DFT results

Au3FeZr2 (R-3m) by EAM (force field) -> elastic modulus C44 35.45 GPa, ν (Hill average) 0.388, longitudinal sound speed in the polycrystalline material 4.224 km/s, polycrystalline shear wave velocity 1.810 km/s, Debye temperature from elastic constants 231.9 K
ZrHfSi2O8 (Pmmm), lattice fixed to that of HfZrGe2O8 by PET-OMat-S (machine-learned potential) -> lowest ω_opt(Γ) (< 0 if imaginary) -310.1 cm^-1
NaBS2 (sodium metathioborate) (P2_1/c) by HSE06@PBE -> calculated band-gap energy 3.16 eV
NiFe7Mn8 (Pm-3m) by PBE -> ΔEf 0.12 eV atom⁻¹
GeSi3C4 (Cm), [001]–[010] shear strain: +1.5% by PBEsol -> mean NN distance 1.894 Å, shortest bond length from Si to its first coordination sphere 1.873 Å, largest Si–ligand distance in the first coordination shell 1.923 Å
NbTa5N3 (Cm) by LAK (remark: doubtful: it includes the strain energy of another functional's geometry) -> ΔEf -0.94 eV atom⁻¹
AlIn2ScO6 (R3) by PBEsol (remark: doubtful) -> mh* (harmonic average over directions) 2.268 m0
PtBi (platinum monobismuthide) (P6_3/mmc), lattice fixed to that of MnBi by r²SCAN -> density of states within about 0.2 eV of the Fermi energy 0.427 states/eV per atom, average vF 9.194 10⁵ m/s
MoKCsF6 (F-43m), ε = +2.4% along [111], all other strain components zero by LDA -> calculated band-gap energy 0.00 eV
Ru3Ta (Pm-3m) by PBEsol -> density of states within about 0.2 eV of the Fermi energy 1.095 states/eV per atom, average vF 4.921 10⁵ m/s
PtNa2Cl6 (Fm-3m) by PBEsol (remark: without LO-TO splitting) -> top zone-centre optical mode 360 cm^-1
KAuO2 (potassium aurate) (P-3m1) by MACE-MPA-0 (machine-learned potential) (remark: without LO-TO splitting) -> top zone-centre optical mode 327 cm^-1
ZnS (zinc(II) sulfide) (P6_3mc), relaxed from P63mc polymorph 1 by WC -> volume per atom 19.2 Å^3/atom; vs experiment: ZnS (4-layer polytype, P63mc): volume 19.81 Å³/atom (diffraction)
Pd8CoFe3 (P2/m) by EAM (force field) -> volume per atom 13.8 Å^3/atom
WMoGeSi3 (Amm2) by PET-OMat-S (machine-learned potential) -> ΔEf -0.29 eV atom⁻¹
Sn2GeSi (Pmm2), -1% (001) biaxial strain by PBE -> strain energy 1.622 meV per atom, average in-plane stress (tensile positive) -0.899 GPa
K2PO3F (dipotassium monofluorophosphate) (Pnma), uniaxial strain ∥ [100]: +2.4% by LAK -> calculated direct band gap 5.043 eV
Pd2CaAs2 (I4/mmm) by PBEsol -> density of states within about 0.2 eV of the Fermi energy 0.369 states/eV per atom
ZnSiN2 (zinc silicon nitride) (R3m) by PBEsol -> mh* (harmonic average over directions) 0.560 m0, arithmetic mean of the Voigt and Reuss shear moduli 93.26 GPa, polycrystalline Young's modulus (Hill) 239.6 GPa, elastic modulus C11 336.2 GPa, elastic modulus C12 121.8 GPa
GeBr4 (germanium(IV) bromide) (P-43m), +1.5% (001) biaxial strain by rev-vdW-DF2 (remark: doubtful) -> mh* (harmonic average over directions) 2.472 m0
Al4GaSb5 (Imm2), -2.25% (010) biaxial strain by PBEsol -> largest Al–ligand distance in the first coordination shell 2.659 Å, strain along the (010) plane normal 1.599 %
AlGaN2 (P3m1), uniaxial strain ∥ [11-20]: -1% by LDA -> volume per atom 10.8 Å^3/atom
Na6SbBi (P-6m2), +2% uniaxial strain along [0001], other dimensions held by LDA -> lowest ω_opt(Γ) (< 0 if imaginary) 39.78 cm^-1
Be2TiGeO6 (R3) by PBEsol+U -> mh* (harmonic average over directions) 2.507 m0